Bi2SnTe4 (R-3m): calculated and measured properties

Highest zone-center phonon (calculated without LO-TO splitting). Calculations give 131.4 cm⁻¹ with rVV10, 201 cm⁻¹ with GFN1-xTB (tight binding), 143 cm⁻¹ with r²SCAN+rVV10 and 141.3 cm⁻¹ with LDA. Experiment gives 131 cm⁻¹ (single crystal, Raman at 514 nm).

Lattice constant a. Calculations give 4.414 Å with r²SCAN+rVV10 and 4.444 Å with rev-vdW-DF2. Measurements give 4.404 Å (trigonal).

Lattice constant c. Calculations give 41.85 Å with rev-vdW-DF2 and 42.35 Å with r²SCAN+rVV10. Measurements give 41.82 Å (powder X-ray diffraction), 41.623 Å (powder X-ray diffraction at room temperature) and 41.606 Å (trigonal).

Density. Calculations give 7.35 g/cm³ with optB86b-vdW, 7.59 g/cm³ with HSEsol, 7.29 g/cm³ with r²SCAN+rVV10, 7.06 g/cm³ with GGA-PBE, 7.22 g/cm³ with HSE06, 7.36 g/cm³ with vdW-DF3-opt2, 7.78 g/cm³ with HSE06+D3, 7.09 g/cm³ with r²SCAN, 7.48 g/cm³ with vdW-DF-cx and 7.32 g/cm³ with rev-vdW-DF2. Measurements give 7.49 g/cm³ (trigonal, calculated from lattice parameters).

Debye temperature. Calculations give 172 K with r²SCAN+rVV10. In the lab it is 184 K (single crystal, calorimetric, T^3 term of low-temperature heat capacity).

Bulk modulus. Calculations give 32 GPa with r²SCAN+rVV10. Experiment gives 35 GPa (synchrotron powder XRD in a diamond anvil cell).